ordered Cd0.5Zn0.5S0.75Se0.25(11-20) surface (R3m, no. 160), 8.0 Å slab
functional: DFT (LDA)
ionisation energy: 6.01 eV

Al2GeSe(110) surface (I-42d, no. 122), 8.1 Å slab
functional: hybrid DFT (HSE06)
ionisation energy: 5.35 eV

antimonselite (Sb2Se3), 2D sheet, layer count 1
functional: HSE06@PBE
ionisation energy: 5.50 eV
lab value: Sb2Se3 (orthorhombic, Pbnm setting, Pnma): ionisation energy = 5.13 eV ((100) face, XPS valence band edge and secondary electron cut-off)

CsRbTlBi, (010) film, about 9 Å thick (on the ordered crystal's own axes), with Na for the outermost Rb
functional: DFT (r2SCAN)
ionisation energy: 2.18 eV

Ti2Mo3S10 (Cm), sheet, 1 layer
functional: DFT (r2SCAN)
ionisation energy: 6.27 eV

LuBiO4(001) surface (P2/c, no. 13), 10.8 Å slab
functional: DFT (r2SCAN)
ionisation energy: 7.62 eV

Cd5OS4 (I-4m2), (100) surface, 8.1 Å film
functional: DFT (r2SCAN)
remark: doubtful: the cells may differ in a second way, such as a distortion that only some of them made, so their differences needn't come from the stated change
ionisation energy: 6.04 eV

AsP (P21/m), sheet, 1 layer
functional: vdW-DF2
ionisation energy: 5.81 eV

SrCa2Te3(001) surface (Immm, no. 71), 13.6 Å slab
functional: hybrid DFT (HSE06)
ionisation energy: 4.88 eV

LiSn3BiTe5(11-20) surface (R3m, no. 160), 4.4 Å slab
functional: DFT (PBEsol)
ionisation energy: 4.71 eV

SrTeO4(010) surface (P2/c, no. 13), 6.0 Å slab
functional: TASK
ionisation energy: 5.59 eV

Hg3Se2Te (Cc), (010) surface, 13.3 Å film
functional: DFT (r2SCAN)
ionisation energy: 5.29 eV

Rb2Cd2SSe2(110) surface (C2/m, no. 12), 12.2 Å slab
functional: hybrid DFT (HSE06)
ionisation energy: 4.51 eV

CaV2O6(001) surface (C2/c, no. 15), 5.6 Å slab
functional: MS-PBEl
ionisation energy: 8.29 eV

K2CdSbH (P21/m), (100) surface, 7.1 Å film
functional: DFT (PBEsol)
ionisation energy: 2.05 eV

MgInBi(110) surface (F-43m, no. 216), 5.0 Å slab
functional: DFT (r2SCAN)
ionisation energy: 3.74 eV

SrMoO4(001) surface (P21/c, no. 14), 3.5 Å slab
functional: DFT (PBEsol)
ionisation energy: 7.22 eV

AgHg2AlSe4(100) surface (I-42m, no. 121), 6.0 Å slab
functional: DFT (PBEsol)
ionisation energy: 5.89 eV

ordered Mg0.2Cd0.6Zn0.2Te(11-20) surface (R3m, no. 160), 9.0 Å slab
functional: DFT (LDA)
ionisation energy: 5.52 eV

In2S3, 2D sheet
functional: hybrid DFT (HSE06)
ionisation energy: 7.45 eV

WO2Cl2 (Cc, no. 9), 2D sheet, layer count 1
functional: r2SCAN+rVV10
ionisation energy: 8.39 eV

γ-TeO2(100) surface, 10.7 Å slab
functional: SG4
ionisation energy: 6.51 eV

double perovskite Ca2ScSbO6(010) surface, 5.6 Å slab
functional: r2SCAN+D3(BJ)-ATM
ionisation energy: 5.81 eV

MgSnP(0001) surface (R-3m, no. 166), 9.1 Å slab
functional: MGGAC
ionisation energy: 3.59 eV